First-principles data

crystal  space group  system  theory  remark  theoretical bandgap energy [eV]  expt.
InAlPSb  Pmm2  +0.75% biaxial strain in the (010) plane  GW (G₀W₀@PBE)  -  0.75  -
HgCd2S2Se  P3m1  -0.8% biaxial strain in the (0001) plane  DFT-HSE06  -  1.17  -
CdZn3S2Te2  Cmm2  Cmm2 order  DFT-r2SCAN  -  1.21  -
HfZrNi6  P-6m2  +1% uniaxial strain along [11-20]  DFT-PBE  -  0.00  -
NiCuSn2  Pnnm  -  RPBE  -  0.00  -
Sr2CaWO6  Pmmn  -  PW91  -  2.91  Sr2CaWO6 (P21/c): band gap 3.6 eV (powder, diffuse reflectance)
ordered GaSe0.75S0.25  P3m1  -3% biaxial strain in the (0001) plane  HSE06@PBE  -  2.15  -
rock-salt thallium bromide  Fm-3m  on the lattice of TlI  PBEsol0  -  3.73  unstrained TlBr (CsCl type, Pm-3m): band gap 2.68 eV (indirect)
TaGeC2  P63mc  on the lattice of TaSiC2  DFT-PBE  -  0.00  -
Ga2AlSb3  Imm2  at 3 GPa  PBE0@PBE  -  1.81  -
Ge2SiN4  Cc  -4.5% biaxial strain in the (010) plane  optB86b-vdW  -  2.64  -
Ge6SSe3Te2  C2/m  at 4.5 GPa  rSCAN  -  0.00  -
SnC7  Pmm2  at 2 GPa  DFT-PBEsol  -  0.00  -
ordered Ge0.5Si2.5N4  R-3m  -  WC  -  2.29  -
PbHgSTe  R3m  -  DFT-PBEsol  doubtful: the gap is so narrow that the bands may be crossed or inverted  0.13  -
SnGeO4  Cmmm  +1.6% uniaxial strain along [100]  SCAN  -  1.05  -